Hf1 Si2 Ta1 (Pmmn) / GGA-PBEsol / calculated density: 10.54 g/cm³ / average nearest-neighbor distance ⟨dNN⟩: 2.622 Å / a-axis length: 3.681 Å / lattice parameter b: 7.494 Å / length of lattice vector c: 4.749 Å / average nearest-neighbor distance at the 12-coordinate Ta site: 2.887 Å
face-centered cubic rhodium metal / PET-MAD-S 1.6 (machine-learned potential) / Hill-averaged shear modulus GH: 147.4 GPa / polycrystalline Young's modulus (Hill): 366.6 GPa / C11: 388.3 GPa / C12: 163.3 GPa / C44: 176.7 GPa; vs measured: shear modulus 154.2 GPa (single crystal, Voigt average of elastic constants measured at room temperature), Young's modulus 379 GPa (293 K, low reliability), C11 413 GPa (single crystal), C12 194 GPa (single crystal), C44 184 GPa (single crystal)
CsSnClI2 (Pmmm), -0.5% uniaxial strain along [010] / revPBE / cell volume per atom: 47 Å3/atom
zinc-blende cadmium sulphide (F-43m) / r²SCAN (remark: doubtful: it includes the strain energy of another functional's geometry) / energy relative to wurtzite: 2.51 meV/atom
C6 Mo1 Ti5 (C2/m) / DFT-LDA / electronic density of states near the Fermi level (within about 0.4 eV): 0.285 states/eV per atom
cubic cadmium telluride / SevenNet-0 (machine-learned potential) (remark: without LO-TO splitting) / ω_max(Γ): 127 cm^-1; vs measured: highest zone-centre phonon 141 cm⁻¹ (Raman scattering)
In1 Lu1 O8 Ta2 (P2), -1.5% biaxial strain in the (001) plane / PET-OMat-S+D3(BJ) (machine-learned potential) / cell volume per atom: 12 Å3/atom
GaNbC2 (P63mc) / GGA-PBE / E_f: 0.3 eV atom⁻¹